{"formula": "TaMo", "sg": "P4/nmm", "case": "SL with (m, n) = (2, 2)", "xc": "DFT (PBE)", "atomic volume [Å3/atom]": 16.9}
{"formula": "zinc blende GaSb", "sg": "F4̄3m", "case": "pressure: 2 GPa", "xc": "MS2", "atomic volume [Å3/atom]": 27.5}
{"formula": "γ-TiAl", "case": "-3% (001) biaxial strain", "xc": "PET-OMAD-S (machine-learned potential)", "atomic volume [Å3/atom]": 15.3}
{"formula": "LaSnPb2", "sg": "P4/mmm", "xc": "DFT (PBEsol)", "atomic volume [Å3/atom]": 28.2}
{"formula": "ScGa₂YN₄", "sg": "Cmmm", "xc": "DFT (PBEsol)", "atomic volume [Å3/atom]": 11.4}
{"formula": "wurtzite BP", "sg": "P6₃mc", "xc": "GFN1-xTB (tight binding)", "atomic volume [Å3/atom]": 12.0, "measured": "BP (F-43m): volume = 11.68 Å³/atom (diffraction)"}
{"formula": "GaBNP", "sg": "P3m1", "xc": "optB88-vdW", "atomic volume [Å3/atom]": 12.2}
{"formula": "delafossite ScCuO₂", "sg": "R3̄m", "case": "+3% (101̄0) biaxial strain", "xc": "DFT (PBEsol)", "atomic volume [Å3/atom]": 13.1, "measured": "unstrained ScCuO2 (R-3m): volume = 12.75 Å³/atom (diffraction)"}